In experiments on YB2 (P6/mmm), the volume is 12.12 Å³/atom (diffraction).
Task: estimate the r2SCAN, at 300 K with vibrations result for AlB2-type YB2 (P6/mmm).
Answer: mean atomic volume at T = 300 K (r²SCAN, lattice vibrations included) 12.28 Å^3/atom

Task: estimate the r2SCAN+rVV10, at 300 K with vibrations result for Sb₄Te₃ (R3̄m).
Answer: mean atomic volume at T = 300 K (r²SCAN, lattice vibrations included) 32.63 Å^3/atom

Task: estimate the r2SCAN, at 300 K with vibrations result for Sm₂Ir₂Cu (Immm).
Answer: mean atomic volume at T = 300 K (r²SCAN, lattice vibrations included) 20.34 Å^3/atom

Task: estimate the r2SCAN, at 300 K with vibrations result for Ba₄Zr₃O₁₀ (I4/mmm).
Answer: mean atomic volume at T = 300 K (r²SCAN, lattice vibrations included) 15.88 Å^3/atom

Experiment gives Ca3Si2O7 (P21/c) a volume of 13.51 Å³/atom (diffraction).
Q: What does r2SCAN, at 300 K with vibrations give for rankinite (Ca₃Si₂O₇)?
A: The mean atomic volume at T = 300 K (r²SCAN, lattice vibrations included) is 13.57 Å^3/atom.

In the lab, ZrN (Fm-3m) shows a volume of 11.99 Å³/atom (diffraction).
Q: What does r2SCAN, at 300 K with vibrations give for B1 ZrN?
A: The mean atomic volume at T = 300 K (r²SCAN, lattice vibrations included) is 12.17 Å^3/atom.

Task: estimate the r2SCAN, at 300 K with vibrations result for Sm5Ir2Bi (I4/mcm).
Answer: mean atomic volume at T = 300 K (r²SCAN, lattice vibrations included) 27.56 Å^3/atom

Q: What does r2SCAN, at 300 K with vibrations give for MgZn3O4 (Cm)?
A: The mean atomic volume at T = 300 K (r²SCAN, lattice vibrations included) is 11.91 Å^3/atom.

Q: What does r2SCAN, at 300 K with vibrations give for antiperovskite Lu₃AlC?
A: The mean atomic volume at T = 300 K (r²SCAN, lattice vibrations included) is 21.16 Å^3/atom.

When Ca2Hf7O16 (R-3) is measured, the volume is 12.21 Å³/atom (diffraction).
Task: estimate the r2SCAN, at 300 K with vibrations result for Ca₂Hf₇O₁₆ (R3̄).
Answer: mean atomic volume at T = 300 K (r²SCAN, lattice vibrations included) 12.31 Å^3/atom

Task: estimate the r2SCAN, at 300 K with vibrations result for Zr₂TcCo (Fm3̄m).
Answer: mean atomic volume at T = 300 K (r²SCAN, lattice vibrations included) 17.20 Å^3/atom

Task: estimate the r2SCAN, at 300 K with vibrations result for Gd₃MgO (Pm3̄m).
Answer: mean atomic volume at T = 300 K (r²SCAN, lattice vibrations included) 23.70 Å^3/atom

In the lab, TaPd2 (Immm) shows a volume of 15.36 Å³/atom (diffraction).
Q: What does r2SCAN, at 300 K with vibrations give for TaPd₂ (Immm)?
A: The mean atomic volume at T = 300 K (r²SCAN, lattice vibrations included) is 15.68 Å^3/atom.

Q: What does r2SCAN, at 300 K with vibrations give for Sc₃S₄ (I4/mmm)?
A: The mean atomic volume at T = 300 K (r²SCAN, lattice vibrations included) is 19.92 Å^3/atom.

Task: estimate the r2SCAN, at 300 K with vibrations result for LaHf₃N₄ (R3̄m).
Answer: mean atomic volume at T = 300 K (r²SCAN, lattice vibrations included) 13.04 Å^3/atom

Task: estimate the r2SCAN, at 300 K with vibrations result for D023-ZrGa₃.
Answer: mean atomic volume at T = 300 K (r²SCAN, lattice vibrations included) 17.27 Å^3/atom